Task: estimate the PBEsol result for the (100) face of ZnSO4 in I-4, tetragonal (10.0 Å thick layer).
Answer: conduction band minimum below the vacuum level 4.09 eV

Task: estimate the r²SCAN result for the (110) surface of rock-salt SrS in Fm-3m (4.2 Å film).
Answer: surface energy per unit area 0.78 J m⁻²

Q: What does PBE give for a neutral Sc vacancy (VSc) (site 3 of 3) in ordered Sc0.6In0.2Al0.2N in Imm2, orthorhombic (cell size N_atoms = 30) (remark: doubtful)?
A: The total spin magnetic moment of the cell is 0.243 μ_B and the largest atomic spin magnetic moment is 0.061 μ_B.

Q: What does PBE+D3 give for the neutral P self-interstitial (P_i) in ordered Al0.25Ga0.75P0.25As0.5Sb0.25 in P1, triclinic (cell size N_atoms = 32)?
A: The total spin magnetic moment of the cell is 1 μ_B and the largest atomic spin magnetic moment is 0.507 μ_B.

Task: estimate the PBE result for K6Si2O7 in P21/c, monoclinic.
Answer: computed widest band gap in the vicinity of the Fermi level 3.497 eV and computed gap between the highest occupied and lowest unoccupied levels 3.497 eV

Q: What does LDA give for Y2Ni2SiTe in R3m, rhombohedral (remark: without LO-TO splitting)?
A: The highest phonon wavenumber at q = 0 (without LO–TO splitting) is 283 cm-1.

Q: What does PBEsol give for the (0001) face of corundum-type Ti2O3 in R-3c, rhombohedral (6.9 Å thick layer)?
A: The avg. NN distance rNN is 1.914 angstrom, the slab thickness d between the centres of the outermost atoms is 5.540 angstrom and the minimum interatomic distance is 1.822 angstrom.

Q: What does r²SCAN give for the (100) surface of rutile WO2 in P42/mnm (7.5 Å film)?
A: The surface energy per unit area is 1.88 J m⁻².

Task: estimate the PBE+D3(BJ) result for S substituting for Se (site 5 of 7) in Ta2W2Se7Te in P3m1 (1 in 21).
Answer: unit-cell edge length a 3.373 angstrom, c lattice constant 25.59 angstrom, average nearest-neighbor distance at the 3-coordinate dopant site 2.428 angstrom and per-atom volume change ΔV/V0 -0.384 %

Q: What does SevenNet-0 (machine-learned potential) give for the (100) face of ScAlO3 in C2/m, monoclinic (12.5 Å thick layer)?
A: The surface energy per unit area is 0.53 J m⁻².

Task: estimate the r²SCAN result for N-site Cl (ClN) (site 1 of 4) in Hf6ZrN7 in C2/m, monoclinic (doped with 14.3% chlorine).
Answer: average DOS within approximately ±0.4 eV of the Fermi level 0.266 states/eV per atom

Q: What does EAM (force field) give for Ti2AgCu in P4mm, tetragonal (remark: doubtful: it relaxed to a cell whose proportions differ from the given one's by over 8%)?
A: The atomic volume is 16.4 A^3/atom.

Task: estimate the PBE+U result for Hf-site vanadium (site 3 of 3) in ordered Hf1.5Zr1.5N2O3 in Cm, monoclinic (doped with 16.7% vanadium).
Answer: total spin magnetic moment of the cell 1 μ_B and largest atomic spin magnetic moment 1.050 μ_B

Task: estimate the PBE result for a neutral Si vacancy (VSi) (site 2 of 2) in alpha-Si3N4 in P31c, trigonal (N-rich limit, 28-atom supercell) (remark: doubtful: the cell, or its vacuum, may be too small for this result).
Answer: formation energy E_f 8.26 eV

Q: What does r²SCAN+rVV10 give for a neutral interstitial F atom (F_i) in Li2MgMn3O8 in R-3m, rhombohedral (28-atom cell, chemical potentials of the pure elements) (remark: doubtful: it includes the strain energy of another functional's geometry)?
A: The formation energy E_f is 0.54 eV.

Task: estimate the LDA result for Mg substituting for Sc in ScGaAlInO6 in R3 (1 in 4).
Answer: substitutional energy 4.62 eV

Measurements on CaO (Fm-3m) find a mean surface energy of 1.31 J/m² (296 K, total surface energy, heat of solution).
Q: What does PBE+D3(BJ) give for the (110) face of CaO (5.1 Å thick layer) (remark: doubtful: it includes the strain energy of another functional's geometry)?
A: The surface energy per unit area is 1.97 J m⁻².

Q: What does LDA give for Ge-site Sb (SbGe) (next to 1 Si and 3 Sn) in Sn2SiGe3 in P3m1, trigonal (1 out of 12)?
A: The average DOS within approximately ±0.4 eV of the Fermi level is 0.146 states/eV per atom.

When Al2O3 (phase not stated) is measured, the mean surface energy is 0.905 J/m² (face).
Q: What does PBE give for the (001) face of theta-Al2O3 (16.5 Å thick layer)?
A: The surface energy per unit area is 1.42 J m⁻².

Q: What does r²SCAN give for Au-site Li (LiAu) in CaAu2Cd in Fm-3m, cubic (1 out of 16)?
A: The substitutional energy is 0.35 eV.

Task: estimate the PBE result for the (110) face of monoclinic In2Ge2O7 (16.0 Å thick layer).
Answer: surface energy per unit area 0.77 J m⁻²

When Bi (R-3m) is measured, a = 4.55, c = 11.862 Å (α, rhombohedral, hexagonal axes) and the density is 9747 kg/m³ (293 K).
Task: estimate the r²SCAN result for rhombohedral Bi in R-3m, rhombohedral.
Answer: unit-cell edge length a 4.535 angstrom, c lattice constant 12.36 angstrom, density ρ 9.458 g/cm^3, avg. NN distance rNN 3.073 angstrom and minimum interatomic distance 3.073 angstrom

Task: estimate the LDA result for the neutral vanadium self-interstitial in MoVS4 in P-6m2, hexagonal (24-atom cell, chemical potentials of the pure elements) (remark: doubtful: it includes the strain energy of another functional's geometry).
Answer: formation energy E_f -0.70 eV

As measured, bulk Cd0.5Zn0.5Se (alloy, F-43m) has a band gap of 2.1 eV (experimental value quoted from Adachi's 2009 compilation).
Task: estimate the PBE0@PBE result for the (010) face of ordered Cd0.5Zn0.5Se in Cm, monoclinic (4.1 Å thick layer).
Answer: computed smallest direct gap 4.023 eV